First-principles data

Formula & Space group & System & Functional & Remark & Result & lab value \\
\hline
hexagonal aluminium monoxycarbide & P-6m2, No. 187 & at 6 GPa & DFT-PBEsol & - & change in volume -3.112 % & - \\
orthorhombic AuNi$_2$ & Immm, No. 71 & - & r2SCAN+rVV10 & - & net magnetic moment 0.43 μB/atom & - \\
rhombohedral BaCrO$_8$Sr$_2$Ti & R3m, No. 160 & - & PET-OMAD-S (machine-learned potential) & - & lowest optical phonon at the zone centre (negative if imaginary) -106.8 cm⁻¹ & - \\
stannite Cu$_2$GeHgS$_4$ & I-42m, No. 121 & +2% biaxial strain in the (001) plane, other dimensions held & SevenNet-0 (machine-learned potential) & - & energy relative to the unstrained cell 7.526 meV/atom; mean in-plane stress, positive in tension 2.808 GPa & - \\
tetragonal ordered GaP$_{0.5}$As$_{0.5}$ & P-4m2, No. 115 & - & DFT-PBE & doubtful & mean electronic relative permittivity 12.39 & - \\
orthorhombic Ge$_2$O$_6$Sn & C222, No. 21 & - & DFT-PBE & - & mean electron effective mass 0.38 m_e & - \\
rock-salt potassium bromide & Fm-3m, No. 225 & - & DFT-PBE & - & volume 37.7 Å³/atom & volume = 35.69 Å³/atom (diffraction) \\
AlIn2GaAs2P2 & Pmm2 & - & DFT-PBEsol & - & formation energy -0.29 eV/atom & - \\
orthorhombic BInN$_2$ & Pmn2$_1$, No. 31 & - & DFT (LDA) & - & mean electron effective mass 0.36 m_e & - \\
cubic CoFeSiZn & F-43m, No. 216 & - & DFT-PBE & - & volume 12.1 Å³/atom & - \\
trigonal AlAsGa$_2$P$_2$ & P3m1, No. 156 & +2% uniaxial strain along [1-100], other dimensions held & GFN1-xTB (tight binding) & - & energy relative to the unstrained cell 3.154 meV/atom; uniaxial stress, positive in tension 2.260 GPa & - \\
Ru2FeBi & Fm-3m & - & SevenNet-l3i5 (machine-learned potential) & without LO-TO splitting & highest zone-center phonon frequency 148 cm-1 & - \\
orthorhombic Fe$_3$NiPdPt & Amm2, No. 38 & -1.6% uniaxial strain along [100] & DFT-PBE & - & density of states within about 0.4 eV of the Fermi level 0.765 states/eV per atom; spin polarisation near the Fermi level -49.02 %; largest spin moment on one atom 2.894 μB; energy relative to the unstrained cell 2.822 meV/atom; uniaxial stress, positive in tension -4.305 GPa & - \\
hexagonal ordered Zr$_{0.5}$Ti$_{0.5}$N & P-6m2, No. 187 & started as P-6m2 & DFT (r2SCAN) & - & lattice constant a 3.069 Å; lattice constant c 5.305 Å; density 6.412 g/cm³; mean distance to the nearest neighbour 2.194 Å; shortest distance from Ti to another atom 2.175 Å & - \\
trigonal SeTe$_2$Zn$_3$ & P3m1, No. 156 & - & DFT-PBEsol & - & volume 26.0 Å³/atom & - \\
In2GaSb3 & Imm2 & +3.6% uniaxial strain along [100] & hybrid DFT (HSE06) & - & computed smallest direct gap 0.337 eV & - \\